{"compound": "MgZr3N4 (magnesium zirconium nitride)", "space_group": "I4/mmm, #139", "method": "MACE-MPA-0 (machine-learned potential)", "volume [Å³/atom]": 12}
{"compound": "AlSF", "space_group": "P2_1/m, #11", "method": "rev-vdW-DF2", "volume [Å³/atom]": 19}
{"compound": "Rh-Pd-Cu compound Rh6PdCu", "space_group": "C2, #5", "method": "DFT-PBEsol", "volume [Å³/atom]": 13}
{"compound": "C7H5Br2NO2", "space_group": "P-1, #2", "method": "r2SCAN+D3(BJ)-ATM", "volume [Å³/atom]": 12, "measured": "volume = 12.35 Å³/atom (293 K, diffraction)"}
{"compound": "TiPtGe2 (titanium platinum germanide)", "space_group": "Pmc2_1, #26", "system": "+1.5% uniaxial strain along [010]", "method": "DFT-PBEsol", "volume [Å³/atom]": 16}
{"compound": "Nb4Ru4CN3", "space_group": "I4mm", "method": "r2SCAN+rVV10", "volume [Å³/atom]": 12}
{"compound": "CoPt4Ni3Si4 (cobalt platinum nickel silicide)", "space_group": "Pm, #6", "method": "DFT-r2SCAN", "volume [Å³/atom]": 13}
{"compound": "La2YIn3S6", "space_group": "C2/m", "method": "DFT-PBEsol", "volume [Å³/atom]": 27}
{"compound": "Cd6SSe2Te3", "space_group": "C2/m, #12", "method": "DFT-PBEsol", "volume [Å³/atom]": 24}
{"compound": "In2Ga5N6Sb", "space_group": "R3m, #160", "method": "DFT-r2SCAN", "volume [Å³/atom]": 15}
{"compound": "hexagonal Y2O3", "space_group": "P-3m1, #164", "system": "-1% uniaxial strain along [11-20]", "method": "DFT-HSE06", "volume [Å³/atom]": 13, "measured": "unstrained Y2O3 (Ia-3): volume = 14.87 Å³/atom (diffraction)"}
{"compound": "ScRu2GeSi", "space_group": "I4mm, #107", "method": "DFT-r2SCAN", "volume [Å³/atom]": 16}
{"compound": "WMo15", "space_group": "Pm-3m", "method": "DFT-PBEsol", "volume [Å³/atom]": 15}
{"compound": "Hg2NI", "space_group": "P63/mmc", "method": "DFT-r2SCAN", "volume [Å³/atom]": 29}
{"compound": "BAl6P2As5", "space_group": "Imm2", "method": "PET-MAD-S 1.6+D3(BJ) (machine-learned potential)", "volume [Å³/atom]": 21}
{"compound": "zircon-type LuVO4", "space_group": "I4_1/amd, #141", "system": "-3% biaxial strain in the (001) plane", "method": "DFT-PBEsol", "volume [Å³/atom]": 12, "measured": "unstrained LuVO4 (I41/amd): volume = 12.80 Å³/atom (298 K, diffraction)"}
{"compound": "Ta5Mn", "space_group": "Cmmm", "system": "-3% biaxial strain in the (001) plane", "method": "SevenNet-l3i5 (machine-learned potential)", "volume [Å³/atom]": 17}
{"compound": "ZrPdSi (zirconium palladium silicide)", "space_group": "P6_3mc, #186", "method": "PET-OMat-S (machine-learned potential)", "volume [Å³/atom]": 17}
{"compound": "UFeS3 (uranium iron sulfide)", "space_group": "Cmcm, #63", "system": "+2.4% uniaxial strain along [001]", "method": "SevenNet-l3i5 (machine-learned potential)", "volume [Å³/atom]": 17}
{"compound": "TlCuSe (thallium copper selenide)", "space_group": "P6_3/mmc, #194", "method": "DFT (LDA)", "volume [Å³/atom]": 22}
{"compound": "Nb-Pd-In-Ga compound Nb2Pd4InGa", "space_group": "Pmmm, #47", "method": "DFT-PBEsol", "volume [Å³/atom]": 16}
{"compound": "Hg4Se3Te", "space_group": "R3m, #160", "system": "-1% biaxial strain in the (0001) plane", "method": "Stillinger-Weber (force field)", "volume [Å³/atom]": 29}
{"compound": "CuSiAsS", "space_group": "R3m, #160", "method": "DFT-r2SCAN", "volume [Å³/atom]": 19}
{"compound": "Rh-Pt-Ni-Ru compound Rh4Pt6NiRu", "space_group": "P-1, #2", "method": "PET-OMat-S (machine-learned potential)", "volume [Å³/atom]": 15}